Calculated properties

At the r2SCAN level, AuAg<sub>2</sub>CuIn (R3m) (remark: doubtful) shows a mean density of states in a window of roughly ±0.2 eV centred on E<sub>F</sub> of 0.254 states/eV per atom.
According to PBEsol, Ga<sub>2</sub>B<sub>3</sub>As<sub>5</sub> (R3m) has a cell volume per atom of 17.0 Å^3/atom.
At the PBE level, V<sub>2</sub>B<sub>3</sub> (Cmcm) (+3% shear strain between [001] and [010]) shows a mean NN distance of 1.936 angstrom, a shortest V–neighbor distance in the first coordination shell of 2.211 angstrom and a largest V–ligand distance in the first coordination shell of 2.361 angstrom.
According to PBEsol, a sheet of GeSc2Te4 has a mean NN distance of 2.862 angstrom, a height difference Δz between the highest and lowest atoms of 10.28 angstrom, an a of 4.102 angstrom and an average distance from the Sc site to its 6 nearest neighbors of 2.922 angstrom.
When Al2O3 (α (sapphire), R-3c) is measured, the band gap is 8.8 eV. According to PBEsol, Al<sub>2</sub>O<sub>3</sub> (R3m) has a theoretical bandgap of 4.14 eV.
In experiments on TiMnO3 (R-3), the volume is 10.89 Å³/atom (diffraction). At the MACE-MPA-0 (machine-learned potential) level, pyrophanite (TiMnO<sub>3</sub>) (remark: not the ground state) shows a cell volume per atom of 11.4 Å^3/atom.
According to PBE, ordered Sn<sub>0.5</sub>Ge<sub>0.5</sub> (F-43m) (at 3 GPa) has a D(E<sub>F</sub>) of 0.023 states/eV per atom.
According to PBE, Ti<sub>6</sub>PtPd (P4/mmm) has a mean density of states in a window of roughly ±0.2 eV centred on E<sub>F</sub> of 1.538 states/eV per atom, a spin polarisation near the Fermi level of -10.22 % and a largest single-site spin moment (m<sub>max</sub>) of 0.725 Bohr magnetons.
According to vdW-DF-cx, rock salt YSe (Fm-3m) (at 3 GPa) has a mean density of states in a window of roughly ±0.2 eV centred on E<sub>F</sub> of 0.471 states/eV per atom and a ⟨v<sub>F</sub>⟩ of 8.912 10⁵ m/s.
In experiments on unstrained LiNbO3 (R3c), the volume is 10.62 Å³/atom (diffraction). At the PET-MAD-S 1.6+D3(BJ) (machine-learned potential) level, ferroelectric LiNbO3 (R3c) (+2.4% uniaxial strain along [0001]) shows a cell volume per atom of 10.5 Å^3/atom.
According to PBE+U, HgCoF<sub>5</sub> (P2<sub>1</sub>/c) has a total magnetic moment per atom of 0.00 μ_B/atom.
Measurements on Si (Fd-3m) find a bulk modulus of 97.9 GPa (diamond anvil XRD). At the r2SCAN level, lonsdaleite Si shows a bulk modulus B<sub>0</sub> of 97 GPa.
At the PET-OMAD-S (machine-learned potential) level, AlBN<sub>2</sub> (Cm) shows a cell volume per atom of 8.7 Å^3/atom.
At the PBE level, Lu<sub>2</sub>MnFe<sub>3</sub> (P3m1) shows a formation energy per atom of -0.11 eV per atom.
At the HSE06 level, Zn<sub>2</sub>GeHfO<sub>6</sub> (R3) (+1.6% biaxial strain in the (0001) plane) shows a theoretical bandgap of 4.42 eV.
At the LDA level, Cu<sub>4</sub>GaVO<sub>8</sub> (I-4m2) shows a total magnetic moment per atom of 0.14 μ_B/atom.
At the vdW-DF2 level, Fe5Pt2Ni4Ag (Pmm2) shows a mean density of states in a window of roughly ±0.4 eV centred on E<sub>F</sub> of 0.775 states/eV per atom, a spin polarisation near the Fermi level of -54.07 % and a largest single-site spin moment (m<sub>max</sub>) of 2.849 Bohr magnetons.
According to PBEsol, TiZr<sub>2</sub>HfSi<sub>4</sub> (Pmm2) has a mean density of states in a window of roughly ±0.2 eV centred on E<sub>F</sub> of 0.407 states/eV per atom.
At the PBEsol level, Ga<sub>2</sub>AlN<sub>2</sub>P (P3m1) shows an a of 3.358 angstrom, a c-axis lattice parameter of 16.79 angstrom, a calculated density of 4.565 g/cm3 and a mean NN distance of 2.004 angstrom.
According to PBE+D3(BJ), MoVS<sub>3</sub>Te (P3m1) has a largest single-site spin moment (m<sub>max</sub>) of 0.602 Bohr magnetons.
In the lab, unstrained AlH3 (R-3c) shows an optical gap of 3.72 eV (powder, UV-vis diffuse reflectance absorption edge). At the revPBE level, alpha-AlH<sub>3</sub> (-1.5% biaxial strain in the (10-10) plane) shows a theoretical minimum direct energy gap of 2.404 eV.
According to MACE-MPA-0 (machine-learned potential), NiRhCo2 (R-3m) has a G<sub>VRH</sub> of 106.8 GPa, an E<sub>VRH</sub> of 272.8 GPa, a C11 of 386.5 GPa, a C12 of 142.8 GPa, a C13 of 108.3 GPa and a C33 of 351.3 GPa.
At the rev-vdW-DF2 level, PbO (Cmce) shows an electron effective mass of 0.28 m_e.
In experiments on unstrained SiC (cubic, F-43m), the smallest direct gap is 6.0 eV (300 K). According to PBE0@PBE, 4H-SiC (P6<sub>3</sub>mc) (+3.6% biaxial strain in the (0001) plane, other dimensions held) has a theoretical minimum direct energy gap of 4.864 eV.
At the SevenNet-l3i5 (machine-learned potential) level, ZrIr3B2 (P6/mmm) shows a cell volume per atom of 13.2 Å^3/atom.
According to r2SCAN, KNaH2S2 (Pm) (-0.5% biaxial strain in the (001) plane) has a cell volume per atom of 20.3 Å^3/atom.
At the PBEsol level, CdZn<sub>2</sub>SeTe<sub>2</sub> (Cm) (on the lattice of CdZn2STe2) (remark: without LO-TO splitting) shows an ω<sub>max</sub>(Γ) of 227 cm-1.
According to PBE, alpha-Ge has a mean density of states in a window of roughly ±0.2 eV centred on E<sub>F</sub> of 0.011 states/eV per atom.
According to vdW-DF-cx, VZr2S3Se3 (P3m1) (remark: doubtful: it includes the strain energy of another functional's geometry) has a formation energy per atom of -1.37 eV per atom.
According to HSE06@PBE, ZnSO<sub>4</sub> (F-43m) (at 1.5 GPa) has a theoretical bandgap of 6.66 eV.
According to SCAN, Mn<sub>3</sub>WSb<sub>4</sub> (P2/m) has a total magnetic moment per atom of 1.17 μ_B/atom.
According to GW (G₀W₀@PBE), LaTaO<sub>4</sub> (P-4m2) has a theoretical minimum direct energy gap of 3.634 eV.